{"formula": "L11 NiCu", "xc": "DFT (r2SCAN)", "mean atomic volume [Å³ per atom]": 10.9}
{"formula": "B1 calcium polonide", "xc": "DD-r2SCANH with spin-orbit coupling", "DD-r²SCANH Eg(min. direct) − Eg(fundamental) [eV]": 0.55}
{"formula": "potassium lanthanum sulfide (KLaS₂)", "sg": "No. 166", "case": "(101̄4)-oriented surface", "xc": "r2SCAN+rVV10", "E_vac − E_VBM [eV]": 4.96}
{"formula": "CaCu3Fe2Sb2O12", "sg": "Pn-3", "xc": "r2SCAN+U", "remark": "without scattering by spins", "a-axis lattice thermal conductivity κ_lat at 300 K (r2SCAN+U, phonon BTE) [W/(m K)]": 8.25, "b-axis κL at 300 K from the phonon BTE with r2SCAN+U [W/(m K)]": 8.25, "κph ∥ c (300 K, BTE, r2SCAN with Hubbard U) [W/(m K)]": 8.25, "r2SCAN+U Boltzmann-transport lattice thermal conductivity κl along the highest-κ direction at 300 K [W/(m K)]": 8.25, "average κL at 300 K without isotope scattering (r2SCAN+U, phonon BTE) [W/(m K)]": 8.29}
{"formula": "antiperovskite Sr₃GeO", "sg": "No. 62", "xc": "DFT (r2SCAN)", "mean atomic volume [Å³ per atom]": 25.8, "experimental value": "volume = 25.73 Å³/atom (diffraction)"}
{"formula": "CuGa₃", "sg": "No. 71", "xc": "r2SCAN with the coupling to phonons", "linear specific heat coefficient at the r2SCAN level [mJ/(mol K²)]": 4.73}
{"formula": "potassium tetrafluorocuprate(II) (K₂CuF₄)", "sg": "No. 64", "xc": "r2SCAN+U", "rigidity modulus [GPa]": 20, "tensile modulus [GPa]": 53, "experimental value": "K2CuF4 (tetragonal): shear modulus = 20.28 GPa (298 K, Hill average of single-crystal constants, Brillouin scattering)"}
{"formula": "Ge₂SeS", "sg": "No. 11", "xc": "hybrid DFT (HSE06)", "calculated band-gap energy [eV]": 1.52, "experimental value": "Ge2SeS (alloy, Pnma): band gap = 1.28 eV (optical absorption)"}
{"formula": "V2B", "sg": "I4/m", "case": "(211) surface", "xc": "DFT (r2SCAN)", "specific surface energy [J/m^2]": 3.40}
{"formula": "K₄Pd(PO₄)₂", "sg": "No. 2", "xc": "the Bethe-Salpeter equation for an X-ray absorption spectrum (on r2SCAN's bands)", "remark": "at one of O's 4 sites", "O K-edge XANES first-peak cross section (BSE) [Mb]": 1.14}
{"formula": "Ti₂ZnN", "sg": "No. 63", "xc": "DFT (r2SCAN)", "ΔHf [eV atom⁻¹]": -1.18}
{"formula": "LaRhGa₄", "sg": "No. 63", "xc": "DFT (r2SCAN)", "ΔHf [eV atom⁻¹]": -0.69}